How well do first-principles methods describe tetragonal LiMnO2 (I41/amd)?

Volume: measured: 9.22 Å³/atom (diffraction) | calculated: r2SCAN+U 9.24 Å³/atom; r2SCAN meta-GGA 9.16 Å³/atom; r2SCANh 9.11 Å³/atom; HSE06 hybrid DFT 9.2 Å³/atom
Formation energy: measured: -836.3 kJ/mol, or -2.167 eV per atom (formation enthalpy) | calculated: r2SCAN+U -2.16 eV/atom; HSE06 hybrid DFT -2.04 eV/atom; r2SCANh -2.198 eV/atom; r2SCAN meta-GGA -2.186 eV/atom